DFT results

formula & symmetry & system & theory & result & experimental value \\
\hline
MnFe2Si & Fm-3m & - & LDA & V/N 10 Å³ per atom & volume 10.92 Å³/atom (diffraction) \\
K2TlPO4 & Imm2 & - & MGGAC & calculated lowest direct bandgap 4.386 eV & - \\
TiSiGe & Amm2 & +0.75% isotropic strain within the (010) plane & r2SCAN & density of states N(E) averaged over approximately EF ± 0.2 eV 0.251 states/eV per atom; strain-induced change in total energy 1.288 meV atom⁻¹; mean in-plane stress σ∥ (positive = tensile) 1.854 GPa & - \\
Zn6Hg2S6TeSe & Imm2 & -1.6% isotropic strain within the (001) plane & PBEsol & conduction-band effective mass 0.09 m₀ & - \\